DFT results

With GLLB-SC, we obtain for Ba1 O6 Pb1 Zr2 (space group P4/mmm) a mean electron mass of 0.79 m_e. Calculations on Bi1 O6 Sr2 Ta1 (space group P4/mmm) with vdW-DF2 (remark: doubtful) yield a density of states within about 0.2 eV of the Fermi level of 0.100 states/eV per atom. Calculations on GaP (gallium monophosphide) (space group R3̄m) (-1% (112̄0) biaxial strain) with MACE-MPA-0+D3(BJ) (machine-learned potential) yield an energy relative to the unstrained cell of 2.115 meV/atom and a mean in-plane stress, positive in tension of -1.667 GPa. Calculations on SrTiO₃ (strontium titanium oxide) (space group P4mm) with PET-OMAD-S (machine-learned potential) yield a volume of 11.8 Å³/atom. When SrTiO3 (Pm-3m) is measured, the volume is 11.85 Å³/atom (diffraction). Calculations on S2 Se1 Zn3 (space group I4̄m2) with DFT (PBEsol) (remark: without LO-TO splitting) yield a top optical phonon of 321 cm-1. Calculations on Ge₂Sb₂Te₅ (GST225) (space group Cm) (uniaxial strain ∥ [001]: +1.5%) with DFT (r2SCAN) yield a volume of 32.1 Å³/atom. With AM05, we obtain for Al6 C10 Hf3 V3 (space group P3̄m1) a density of states within about 0.4 eV of the Fermi level of 0.230 states/eV per atom. Calculations on rock-salt indium mononitride with hybrid DFT (HSE06) yield a calculated smallest direct gap of 1.787 eV. As measured, InN (wurtzite, P63mc) has a band gap of 0.7 eV (298 K, approximate).